Simulation summary

Formula	Space group	Case	Theory	Remark	Result	observed
rhombohedral molybdenum disulfide	-	-	PBE0	-	calculated energy band gap 2.02 eV	-
thallium chloride	No. 225	[001] axis strained uniaxially by +1.5%	DFT (PBE)	-	total (electronic + ionic) dielectric constant 25.9	unstrained TlCl (CsCl type, Pm-3m): static permittivity 31.9 (infrared reflectivity oscillator fit)
InAlN2	P3m1	-	DFT (PBEsol)	-	unit cell dimension a 3.307 Å; c-axis length 5.449 Å; ρ$_{calc}$ 5.464 g/cm³; ⟨d$_{NN}$⟩ 1.953 Å	-
zinc-blende cadmium telluride	No. 216	+1% (110) biaxial strain	Stillinger-Weber (force field)	without LO-TO splitting	top zone-centre optical mode 168 cm^-1	unstrained CdTe (F-43m): highest zone-centre phonon 141 cm⁻¹ (Raman scattering)